[GFN1-xTB (tight binding)] ordered AlAs0.25P0.75 (Amm2): G_VRH = 35.75 GPa, Young's modulus (Voigt–Reuss–Hill average) = 91.62 GPa, Poisson's ratio (Voigt–Reuss–Hill average) = 0.281, empirical-model Hv = 5.399 GPa, polycrystalline longitudinal elastic wave velocity v_l = 6.631 km s⁻¹, shear sound speed (polycrystalline) = 3.658 km s⁻¹
[r²SCAN+D4+SOC] ordered GaP0.5As0.5 (Pmn21) (remark: doubtful: it includes the strain energy of another functional's geometry): formation energy = -0.5 eV/atom
[LDA] In5AlN3P3 (P3m1): volume = 19 Å³ per atom
[MACE-MPA-0 (machine-learned potential)] ordered Cd2Sn0.5Ge0.5O4 (C2/m), +1.5% (010) biaxial strain: lowest optical phonon frequency at Γ (imaginary shown as negative) = 61.88 cm^-1
[SevenNet-0 (machine-learned potential)] In2GeSTe2 (P3m1): G_VRH = 11.31 GPa, Young's modulus (Voigt–Reuss–Hill average) = 29.97 GPa, elastic constant C11 = 53.24 GPa, elastic constant C12 = 27.80 GPa, elastic constant C13 = 18.53 GPa, elastic constant C33 = 32.87 GPa
[r²SCAN] AlPS3Se (P1), +1.6% (001) biaxial strain: maximum distance from Al to its first-shell neighbors = 2.400 Å, strain along the (001) plane normal = -1.774 %
[SevenNet-l3i5+D3(BJ) (machine-learned potential)] cinnabar (HgS): lowest optical phonon frequency at Γ (imaginary shown as negative) = 34.87 cm^-1
[HSE] Ta3Sn (Cmcm): lowest optical phonon frequency at Γ (imaginary shown as negative) = -120.1 cm^-1
[GGA-PBEsol] EuAg2Si2 (I4/mmm): volume = 19 Å³ per atom [measured: volume 19.48 Å³/atom (diffraction)]
[LDA (VWN)] PtNi2Ga (I-4m2): net spin moment = 0.0 Bohr magnetons per atom
[GGA-PBEsol] Li4CaSb2 (R-3m): elastic constant C13 = 11.07 GPa, elastic constant C33 = 65.28 GPa, elastic constant C44 = 21.71 GPa, Poisson's ratio (Voigt–Reuss–Hill average) = 0.173, polycrystalline longitudinal elastic wave velocity v_l = 4.508 km s⁻¹, shear sound speed (polycrystalline) = 2.835 km s⁻¹
[r²SCAN] ordered In0.2Al0.8Sb0.2As0.8 (R3m): electron band mass = 0.11 m_0
[r²SCAN] ordered ZnSnAs0.5Sb0.5Bi (P1): mass per unit volume = 6.516 g cm⁻³, mean nearest-neighbor separation = 2.600 Å, unit-cell edge length a = 6.293 Å, lattice constant b = 6.310 Å, c-axis lattice parameter = 7.707 Å, average distance from Sb to its 4 nearest neighbors = 2.735 Å
[HISS] Cd6HfO8 (Fm-3m), on the lattice of Ca6HfO8: lowest optical phonon frequency at Γ (imaginary shown as negative) = 43.34 cm^-1
[r²SCAN+D4] Sr2P2O7 (C2/m), +3.38% shear strain between [001] and [010]: low-frequency dielectric constant = 8 [measured: unstrained Sr2P2O7 (α, Pnma): static permittivity 7.1 (ceramic, at microwave frequency)]
[GGA-PBEsol] ordered Cs0.5Na0.5CdSb (P-3m1): compression modulus = 26 GPa
[LDA] Sr2WO5 (C2/c), +2.4% (001) biaxial strain: volume = 15 Å³ per atom
[rVV10] ordered Hf0.6Ti0.4S0.2Se1.8 (P3m1): volume = 24 Å³ per atom
[HSE] ordered Rb0.5K0.5BrF (Cmcm): calculated energy gap = 3.5 eV
[GGA-PBEsol] MgZrIrCu (F-43m): lowest optical phonon frequency at Γ (imaginary shown as negative) = 109.6 cm^-1
[PET-OMat-S (machine-learned potential)] NiAg2Sn2 (P-6m2): formation energy = -0.1 eV/atom
[LDA] LaYPd2 (P4/mmm): density of states within about 0.2 eV of the Fermi energy = 0.851 states/eV per atom, mean Fermi velocity ⟨v_F⟩ = 4.502 10⁵ m/s
[GGA-PBEsol] NaGaGeS4 (I-4): hole effective mass (harmonic mean over directions) = 0.891 m_0, G_VRH = 10.65 GPa, Young's modulus (Voigt–Reuss–Hill average) = 27.93 GPa, elastic constant C11 = 48.84 GPa, elastic constant C12 = 13.82 GPa, elastic constant C13 = 19.05 GPa
[GGA-PBEsol] LaSi2Al2 (I4/mmm): lowest optical phonon frequency at Γ (imaginary shown as negative) = 128.9 cm^-1, basal-plane resistivity due to electron-phonon scattering at 300 K = 31.95 micro-ohm cm, c-axis electron-phonon resistivity at 300 K = 14.34 micro-ohm cm, electron-phonon coupling strength λ = 0.689, electronic mean free path at T = 300 K = 5.304 nm
[evGW0@r²SCAN] Cs2KCo3Se6 (C2/m), +1.2% (100) biaxial strain: calculated lowest direct bandgap = 1.780 eV
[GGA-PBEsol] PbCdSe2 (R-3m), +2% uniaxial strain along [0001]: energy relative to the unstrained structure = 1.575 meV atom⁻¹, σ_uniaxial (tensile > 0) = 1.082 GPa
[SevenNet-l3i5 (machine-learned potential)] ordered In0.25Ga0.5Al0.25Sb (P-42m), +1% (001) biaxial strain: lowest optical phonon frequency at Γ (imaginary shown as negative) = 46.67 cm^-1
[PET-OMat-S (machine-learned potential)] Cr2Ru5Ir (I4/mmm) (remark: not the ground state; doubtful: the cell and its end members may not have kept one structure): mixing energy relative to CrIr3 and CrRu3 in the Pm-3m structure = -15.48 meV atom⁻¹
[GGA-PBEsol] Nb2CuCS2 (P3m1), -1.5% (11-20) biaxial strain: density of states within about 0.2 eV of the Fermi energy = 0.270 states/eV per atom, energy relative to the unstrained structure = 6.889 meV atom⁻¹, average in-plane stress (tensile positive) = -5.175 GPa
[MACE-MPA-0 (machine-learned potential)] ZnPb3S3Se (R3m): formation energy = -0.5 eV/atom
[vdW-DF2] TiTaWAg (P4mm), on the lattice of TiTaWRu: density of states within about 0.2 eV of the Fermi energy = 1.052 states/eV per atom, mean Fermi velocity ⟨v_F⟩ = 3.187 10⁵ m/s, direction-averaged Drude plasma frequency = 4.614 eV, free-carrier plasma energy in the ab plane = 4.335 eV, ħω_p,c = 5.127 eV, ⟨ρλ⟩ (orientational average) = 8.850 10⁻¹⁶ Ω m²
[PET-OMAD-S+D3(BJ) (machine-learned potential)] rhombohedral In2O3, -1.5% (11-20) biaxial strain: volume = 12 Å³ per atom [measured: unstrained In2O3 (R-3c): volume 12.61 Å³/atom (diffraction)]